At the PET-OMat-S (machine-learned potential) level, InCo in Pm-3m shows a bulk modulus of 121 GPa.
In experiments on unstrained NaCO2 (P21/c), the volume is 11.71 Å³/atom (140 K, diffraction). At the WC level, NaCO2 in P21/c (+1% uniaxial strain along [010]) shows a volume of 11.9 Å³/atom.
At the GGA-PBE level, Ag3Cu3NAs in Pmmm shows a formation energy of 0.57 eV/atom.
At the PBE+D3(BJ) level, WVS4 (tungsten vanadium sulfide) in P-6m2 ((0001) in-plane biaxial strain of +1%, no out-of-plane cell relaxation) shows a mean distance to the nearest neighbour of 2.382 Å, a shortest distance from S to its first shell of neighbours of 2.353 Å and a longest distance from S to its first shell of neighbours of 2.412 Å.
According to LAK, Mn3Fe3Sn2 intermetallic in P4mm has a net magnetic moment of 2.46 μB/atom.
According to GGA-PBEsol, an ultrathin sheet of Ti2N2FBr (both in-plane lattice constants changed by +0.5%) (remark: doubtful) has an ionization energy of 6.52 eV.
At the r2SCAN meta-GGA level, ZrW2N3 (zirconium tungsten nitride) in I4/mmm (in the ZrV2N3 lattice) shows a mean distance to the nearest neighbour of 2.102 Å and a mean distance from the W site to its 6 nearest neighbours of 2.143 Å.
In experiments on unstrained MnAu2 (tetragonal, I4/mmm), the saturation moment per atom is 1.13 μB (in a saturating field, field-induced ferromagnetic state, fields up to 300 kOe, pulsed-field magnetization). At the GGA-PBEsol level, MnAu2 intermetallic in I4/mmm ((001) plane strained biaxially by -1.5%) shows a net magnetic moment of 1.33 μB/atom.
According to MACE-MPA-0 (machine-learned potential), YScAlN3 (yttrium scandium aluminum nitride) in P3m1 has a lowest optical phonon at the zone centre (negative if imaginary) of 130.8 cm⁻¹.
At the GGA-PBE level, Co3PtGeSi3 in R3 ((0001) plane strained biaxially by +1.2%) shows a strain normal to the (0001) plane of -1.008 %.
At the GGA-PBE level, GeSi2O6 in C2 shows a volume of 13.7 Å³/atom.
At the GGA-PBE level, an ultrathin sheet of SnSe2 (tin selenide) shows a lowest optical phonon at the zone centre (negative if imaginary) of 105.9 cm⁻¹.